r2SCAN gives YLuTaAsO8 (space group I-4m2) (remark: without LO-TO splitting) a highest optical phonon frequency at Γ of 947 cm-1.
rVV10 predicts that Zn4TeS3 (space group Pm) (remark: without LO-TO splitting) has a highest optical phonon frequency at Γ of 312 cm-1.
HSE06 predicts that monoclinic WO3 (space group P2_1/c) (remark: doubtful: the cells may differ in a second way, such as a distortion that only some of them made, so their differences needn't come from the stated change; without LO-TO splitting) has a highest optical phonon frequency at Γ of 1115 cm-1.
PBEsol gives PbCrF6 (space group R-3) (with the lattice vectors of PbMoF6) (remark: without LO-TO splitting) a highest optical phonon frequency at Γ of 599 cm-1.
PBEsol gives Sr2GeO4 (space group Ama2) (-1% biaxial strain in the (010) plane) (remark: without LO-TO splitting) a highest optical phonon frequency at Γ of 732 cm-1.
PET-MAD-S 1.6+D3(BJ) (machine-learned potential) gives Ca2AgInTe4 (space group I-42m) (remark: without LO-TO splitting) a highest optical phonon frequency at Γ of 214 cm-1.
PBEsol gives RbCa2Cl5 (space group Immm) (at 4.5 GPa) (remark: without LO-TO splitting) a highest optical phonon frequency at Γ of 308 cm-1.
optB88-vdW gives rhombohedral graphite (C) (space group R-3m) (at 4.5 GPa) (remark: doubtful: the k-mesh, or the interpolation on it, may be too coarse; without LO-TO splitting) a highest optical phonon frequency at Γ of 1559 cm-1. As measured, C (diamond, Fd-3m) at ambient pressure has a highest zone-centre phonon of 1332 cm⁻¹ (single crystal, T2g, Raman).
r2SCAN gives CaYCu2Ge2 (space group P-3m1) (remark: doubtful: it relaxed to a cell whose proportions differ from the given one's by over 8%; without LO-TO splitting) a highest optical phonon frequency at Γ of 241 cm-1.
MACE-MPA-0 (machine-learned potential) gives Co2C (space group Pnnm) ([100] axis strained uniaxially by -1.2%) (remark: without LO-TO splitting) a highest optical phonon frequency at Γ of 502 cm-1.
r2SCAN gives fluorite-type PtGa2 ([001] axis strained uniaxially by -1%) (remark: without LO-TO splitting) a highest optical phonon frequency at Γ of 171 cm-1.
PBEsol predicts that CaNi2LiZn2 (space group P-3m1) (remark: without LO-TO splitting) has a highest optical phonon frequency at Γ of 384 cm-1.
PET-MAD-S 1.6 (machine-learned potential) gives Ca3N2 (space group C2/m) (remark: without LO-TO splitting) a highest optical phonon frequency at Γ of 537 cm-1.
PET-OMAD-S (machine-learned potential) predicts that VRuRhPt (space group Pmmm) (remark: without LO-TO splitting) has a highest optical phonon frequency at Γ of 226 cm-1.
r2SCAN predicts that Ga3AlAs4 (space group Cm) (with the lattice vectors of Ga3AlP4) (remark: without LO-TO splitting) has a highest optical phonon frequency at Γ of 411 cm-1.
PBEsol gives Sn2GeSi5 (space group Cmm2) (remark: without LO-TO splitting) a highest optical phonon frequency at Γ of 449 cm-1.
r2SCAN gives Al2SbAs (space group P4/mmm) ([110] axis strained uniaxially by +2.4%) (remark: without LO-TO splitting) a highest optical phonon frequency at Γ of 284 cm-1.
r2SCAN gives NaAg4Br5 (space group I4/mmm) ((001) in-plane biaxial strain of -1.6%) (remark: without LO-TO splitting) a highest optical phonon frequency at Γ of 187 cm-1.
r2SCAN gives SnGe3Pb8 (space group P3m1) (remark: without LO-TO splitting) a highest optical phonon frequency at Γ of 171 cm-1.
PET-MAD-S 1.6+D3(BJ) (machine-learned potential) predicts that stannite-type Cu2HgSiTe4 ((110) in-plane biaxial strain of +1%) (remark: without LO-TO splitting) has a highest optical phonon frequency at Γ of 344 cm-1.
PET-MAD-S 1.6 (machine-learned potential) gives Ra3SrTe4 (space group Cmmm) (remark: without LO-TO splitting) a highest optical phonon frequency at Γ of 108 cm-1.
PBEsol gives ST12 Ge ((001) in-plane biaxial strain of +3%) (remark: without LO-TO splitting) a highest optical phonon frequency at Γ of 265 cm-1. Experiment gives unstrained Ge (Fd-3m) a highest zone-centre phonon of 301 cm⁻¹ (Raman spectroscopy).
PBEsol gives YAuAgIn (space group F-43m) (remark: without LO-TO splitting) a highest optical phonon frequency at Γ of 159 cm-1.
r2SCAN gives orthorhombic LaLuO3 ((001) in-plane biaxial strain of +1%) (remark: without LO-TO splitting) a highest optical phonon frequency at Γ of 623 cm-1.
MACE-MPA-0 (machine-learned potential) gives Zn2PCl2 (space group C2/m) (remark: without LO-TO splitting) a highest optical phonon frequency at Γ of 378 cm-1.
PBEsol predicts that Ta2V2CN (space group Imm2) (remark: without LO-TO splitting) has a highest optical phonon frequency at Γ of 759 cm-1.
PBEsol gives TiGeO4 (space group I-4m2) (+2.4% biaxial strain in the (001) plane) (remark: without LO-TO splitting) a highest optical phonon frequency at Γ of 682 cm-1.
PBEsol gives CdZn4S4Se (space group R3m) (remark: without LO-TO splitting) a highest optical phonon frequency at Γ of 332 cm-1.
PBEsol predicts that Ti3Ru4Ir (space group R-3m) (remark: without LO-TO splitting) has a highest optical phonon frequency at Γ of 303 cm-1.
PBEsol gives AgHg2InTe4 (space group I-42m) (remark: without LO-TO splitting) a highest optical phonon frequency at Γ of 161 cm-1.
r2SCAN gives InGa5As6 (space group P31m) (-3% uniaxial strain along [11-20]) (remark: without LO-TO splitting) a highest optical phonon frequency at Γ of 278 cm-1.
PET-MAD-S 1.6 (machine-learned potential) predicts that NaLiAgAs (space group F-43m) (remark: without LO-TO splitting) has a highest optical phonon frequency at Γ of 260 cm-1.